Simulation summary

Calculations on LaYPt4Ga4 in P4mm (at 4 GPa) with PBEsol yield a volume of 18.0 Å3/atom. With PBEsol, we obtain for TiNb in #221 a near-Fermi-level density of states (DOS, window half-width ≈ 0.2 eV) of 1.957 states/eV per atom and a Fermi velocity averaged over the Fermi surface of 3.921 10⁵ m/s. With PBEsol, we obtain for Sr2Cu3O5 in Immm a volume of 12.2 Å3/atom. As measured, RhTe2 (Pa-3) has a band gap of 0 eV (a metal, no gap). Calculations on 1T-rhodium ditelluride in #164 with PBE yield a theoretical band-gap energy of 0.00 eV.